| formula | symmetry | case | experiment | theory | result |
|---|---|---|---|---|---|
| MgScAl6 | P4/mmm | -1% biaxial strain in the (001) plane | - | r2SCAN meta-GGA | lattice constant a 5.736 Å; density 2.836 g/cm³; mean distance to the nearest neighbour 2.861 Å; strain normal to the (001) plane 0.468 % |
| trigonal SrMnTeO<sub>6</sub> | P312 | - | - | GGA-PBEsol | lattice constant a 5.078 Å; lattice constant c 5.386 Å; density 5.056 g/cm³; mean distance to the nearest neighbour 1.970 Å |
| rhombohedral SnSb<sub>3</sub> | R-3m | -1% axial strain in the [11-20] direction | - | r2SCAN meta-GGA | lattice constant a 8.611 Å; lattice constant c 11.51 Å; density 6.564 g/cm³; mean distance to the nearest neighbour 2.895 Å; shortest distance from Sn to its first shell of neighbours 2.971 Å; longest distance from Sn to its first shell of neighbours 3.325 Å |
| Li6PO5Br | F-43m | - | a = 8.297 Å (X-ray diffraction) | HSE06 hybrid DFT | lattice constant a 8.275 Å; density 2.726 g/cm³; mean distance to the nearest neighbour 1.855 Å; shortest distance from Li to its first shell of neighbours 1.927 Å; longest distance from Li to its first shell of neighbours 1.962 Å |
| monoclinic Ag<sub>7</sub>Cu<sub>3</sub> | C2/m | - | - | r2SCAN meta-GGA | lattice constant a 9.589 Å; lattice constant b 2.883 Å; lattice constant c 11.36 Å; density 10.09 g/cm³; mean distance to the nearest neighbour 2.681 Å; β of the conventional cell 97.55 ° |
| C4N5S3 | P-1 | -1% uniaxial strain along [010] | C4N5S3 (P-1): a = 4.446, b = 8.407, c = 9.671 Å (single crystal, 293 K, single-crystal X-ray diffraction, on the paper's own axes) | r²SCAN+D3(BJ) | lattice constant a 4.173 Å; lattice constant b 8.321 Å; lattice constant c 9.896 Å; density 2.204 g/cm³; mean distance to the nearest neighbour 1.427 Å; shortest distance from S to its first shell of neighbours 1.620 Å |
| YIrAgAl5 | C2/m | +2% uniaxial strain along [010] | - | r2SCAN meta-GGA | lattice constant a 8.400 Å; lattice constant b 9.879 Å; lattice constant c 8.021 Å; density 5.950 g/cm³; mean distance to the nearest neighbour 2.582 Å; shortest distance from Ag to its first shell of neighbours 2.541 Å |
| La2NiZnO6 | R-3 | - | - | r2SCAN meta-GGA | lattice constant a 5.511 Å; lattice constant c 13.15 Å; density 7.171 g/cm³; mean distance to the nearest neighbour 2.008 Å |
| Sn8GeSi7 | P-4 | - | - | r2SCAN meta-GGA | lattice constant a 6.008 Å; lattice constant c 12.01 Å; density 4.669 g/cm³; mean distance to the nearest neighbour 2.527 Å |
| cubic TaFe<sub>4</sub>Zn | F-43m | - | - | r2SCAN meta-GGA | lattice constant a 6.734 Å; density 10.22 g/cm³; mean distance to the nearest neighbour 2.510 Å |
| Sb2Te3 | R-3c | - | Sb2Te3 (R-3m): density 6.52 g/cm³ | r2SCAN meta-GGA | lattice constant a 7.679 Å; lattice constant c 21.29 Å; density 5.739 g/cm³; mean distance to the nearest neighbour 3.023 Å |
| trigonal Hg<sub>2</sub>Cd<sub>4</sub>S<sub>3</sub>Se<sub>3</sub> | P3m1 | external pressure of 3 GPa | - | HSE06 hybrid DFT | lattice constant a 4.196 Å; lattice constant c 20.55 Å; density 6.274 g/cm³; mean distance to the nearest neighbour 2.547 Å; shortest distance from Se to its first shell of neighbours 2.595 Å; longest distance from Se to its first shell of neighbours 2.633 Å |
| Au5Al | P4/mmm | +0.8% biaxial strain in the (001) plane | - | r2SCAN meta-GGA | lattice constant a 3.512 Å; lattice constant c 8.415 Å; density 16.19 g/cm³; mean distance to the nearest neighbour 2.740 Å; shortest distance from Au to its first shell of neighbours 2.676 Å; longest distance from Au to its first shell of neighbours 3.512 Å |
| orthorhombic Co<sub>4</sub>Ni | Immm | - | - | r2SCAN meta-GGA | lattice constant a 2.463 Å; lattice constant b 3.507 Å; lattice constant c 12.37 Å; density 9.149 g/cm³; mean distance to the nearest neighbour 2.463 Å; shortest distance from Co to its first shell of neighbours 2.463 Å |
| MoCo3Si4 | R3 | +0.5% biaxial strain in the (0001) plane | - | r2SCAN meta-GGA | lattice constant a 6.408 Å; lattice constant c 7.982 Å; density 6.759 g/cm³; mean distance to the nearest neighbour 2.311 Å; shortest distance from Co to its first shell of neighbours 2.296 Å; longest distance from Co to its first shell of neighbours 2.851 Å |
| tetragonal ordered Zr<sub>0.5</sub>Ti<sub>0.5</sub>O<sub>2</sub> | P-42<sub>1</sub>m | +2% axial strain in the [001] direction | unstrained Zr0.5Ti0.5O2 (orthorhombic, Pbcn): density 5.15 g/cm³ (theoretical density from unit cell) | GGA-PBEsol | lattice constant a 4.691 Å; lattice constant c 6.323 Å; density 4.849 g/cm³; mean distance to the nearest neighbour 1.981 Å; shortest distance from Ti to its first shell of neighbours 1.949 Å; longest distance from Ti to its first shell of neighbours 2.000 Å |
| monoclinic Ca<sub>2</sub>ScAgS<sub>4</sub> | P2/m | +2.4% axial strain in the [100] direction | - | HSE06 hybrid DFT | lattice constant a 6.837 Å; lattice constant b 3.902 Å; lattice constant c 6.807 Å; density 3.511 g/cm³; mean distance to the nearest neighbour 2.702 Å; shortest distance from Ca to its first shell of neighbours 2.769 Å |
| hexagonal CaCdPH | P6<sub>3</sub>mc | -2% equibiaxial strain in (0001) | - | HSE06 hybrid DFT | lattice constant a 4.164 Å; lattice constant c 10.00 Å; density 4.079 g/cm³; mean distance to the nearest neighbour 2.190 Å; shortest distance from P to its first shell of neighbours 2.549 Å; longest distance from P to its first shell of neighbours 2.549 Å |
| PdNb2S6 | C2/m | - | - | r²SCAN+D3(BJ) | lattice constant a 11.80 Å; lattice constant b 3.276 Å; lattice constant c 9.938 Å; density 4.642 g/cm³; mean distance to the nearest neighbour 2.399 Å; β of the conventional cell 115.5 ° |
| trigonal IrGe<sub>4</sub> | P3<sub>1</sub>21 | -1.5% equibiaxial strain in (0001) | unstrained IrGe4 (hexagonal, P3121): a = 6.211, c = 7.772 Å | r2SCAN meta-GGA | lattice constant a 6.142 Å; lattice constant c 7.875 Å; density 9.349 g/cm³; mean distance to the nearest neighbour 2.536 Å; shortest distance from Ir to its first shell of neighbours 2.518 Å; longest distance from Ir to its first shell of neighbours 2.580 Å |
| BaCaCuGe3Zn4 | P-4m2, No. 115 | - | - | r2SCAN meta-GGA | lattice constant a 4.275 Å; lattice constant c 21.59 Å; density 6.062 g/cm³; mean distance to the nearest neighbour 2.676 Å; shortest distance from Zn to its first shell of neighbours 2.446 Å; longest distance from Zn to its first shell of neighbours 2.735 Å |
| triclinic C<sub>9</sub>H<sub>5</sub>N | P-1 | - | - | HSE06+D3 | lattice constant a 3.897 Å; lattice constant b 8.874 Å; lattice constant c 10.23 Å; density 1.229 g/cm³; mean distance to the nearest neighbour 1.146 Å |
| tetragonal CSe<sub>2</sub> | P4<sub>2</sub>/mnm | external pressure of 0.5 GPa | - | r²SCAN+D3(BJ) | lattice constant a 5.398 Å; lattice constant c 5.865 Å; density 3.302 g/cm³; mean distance to the nearest neighbour 1.688 Å; mean distance from the Se site to its first shell of neighbours 1.688 Å |
| monoclinic C<sub>4</sub>OS<sub>5</sub> | Pc | external pressure of 4 GPa | C4OS5 (Pc): a = 3.964, b = 11.021 Å (single crystal, 294 K, single-crystal X-ray diffraction, on the paper's own axes) | HSE06+D3 | lattice constant a 3.673 Å; lattice constant b 10.14 Å; lattice constant c 8.413 Å; density 2.432 g/cm³; mean distance to the nearest neighbour 1.522 Å; shortest distance from C to its first shell of neighbours 1.210 Å |